- HfMoSe5 [I4mm, no. 107], at a pressure of 3 GPa: PBEsol density of states within about 0.2 eV of the Fermi level 0.603 states/eV per atom
- Ga2TeSe [P-6m2], -1.6% uniaxial strain along [1-100]: HSE06@PBE calculated smallest direct gap 0.888 eV [measured: GaTe0.5Se0.5 (alloy, monoclinic, C2/m): band gap 1.8 eV (nanostructure, photoluminescence)]
- hafnium germanate [Cmmm, no. 65]: GW (G₀W₀@PBE) calculated band gap 3.06 eV
- CoCrF6Li [P-31c, no. 163]: PBE+U energy of formation -2.86 eV per atom
- GeSiO4 [P21/c], -1.2% biaxial strain in the (010) plane: rigid-ion Morse (force field) volume 8.8 Å³ per atom
- Co4TaW [F-43m, no. 216], ferromagnetic (001) sheets with alternating magnetization: LDA density of states within about 0.2 eV of the Fermi level 1.725 states/eV per atom, largest spin moment on one atom 0.001 μB
- HfZrBr3Cl3 [P31m], at 1 GPa: PBE+D3(BJ) change in volume -5.995 %
- Sc2InN3 [P-3m1]: PBE bulk modulus 186 GPa